Simulation summary

GGA-PBE gives the (112̄0) surface of hexagonal delafossite copper scandium oxide (4.8 Å thick) a CBM depth below vacuum of 2.1 eV. HSE06@PBE gives the (010) surface of Mg3Zn3SSe5 (Cm) (12.3 Å film) a CBM depth below vacuum of 3.6 eV. HSE06@PBE gives the (11-20) surface of SrSnSe2 (R-3m) (4.4 Å film) a CBM depth below vacuum of 2.2 eV. GGA-PBE gives the (101̄0) surface of ordered Mg₀.₅Zn₀.₅O (#166) (5.2 Å thick) a CBM depth below vacuum of 3.5 eV. GGA-PBE predicts that the (112̄0) surface of ordered Si₀.₅Ge₀.₅ (#156) (H-passivated thin film, t = 4.0 Å) has a CBM depth below vacuum of 3.0 eV. GGA-PBE predicts that the (112̄0) surface of ordered Cd₀.₅Hg₀.₅S (#156) (4.2 Å thick) has a CBM depth below vacuum of 4.1 eV. PBE0@PBE gives the (112̄0) surface of zinc silicon nitride (#160) (9.2 Å thick) a CBM depth below vacuum of 3.6 eV. GGA-PBEsol gives the (100) surface of AgAs₂CuS₂ (#31) (5.7 Å thick) a CBM depth below vacuum of 4.0 eV. Measurements on InSe (layered, R3m) find an electron affinity of 4.45 eV (few layers). HSEsol predicts that a 2D slab of epsilon-indium(II) selenide (N = 2 layers) has a CBM depth below vacuum of 4.4 eV. HSEsol gives a substitutional P impurity at the S site in a sheet of Pt₃SSe₅ (substituted fraction x = 1/4) (remark: doubtful) a CBM depth below vacuum of 5.1 eV. Measurements on GaP (F-43m) find an electron affinity of 4 eV (300 K). WC gives the (112̄0) surface of wurtzite gallium monophosphide (7.8 Å thick) a CBM depth below vacuum of 3.8 eV. r²SCAN gives a 2D slab of SSeW (#164) (N = 3 layers) (remark: doubtful) a CBM depth below vacuum of 4.3 eV.